First-principles data

According to GGA-PBEsol, Ge substituting for As (site 4 of 6) in In2GaAs3 (P3m1) (16.7% Ge) has a lattice constant a of 4.191 Å, a lattice constant c of 20.87 Å, a mean distance from the doped site to its 4 nearest neighbours of 2.515 Å and a change in volume per atom of 0.125 %. Experimentally, InAs (wurtzite, P63mc) has a band gap of 0.44 eV (nanostructure, 300 K, polarized photocurrent spectroscopy). According to r²SCAN, a (11-20) slab of WZ InAs (12.9 Å film) has a calculated band gap of 1.08 eV. At the GGA-PBEsol level, Hf₂SnSiO₈ (#6) shows a calculated band gap of 2.75 eV. According to GGA-PBE, the (100) surface of NbAsP (C2/m) (12.1 Å film) has a work function of 4.58 eV.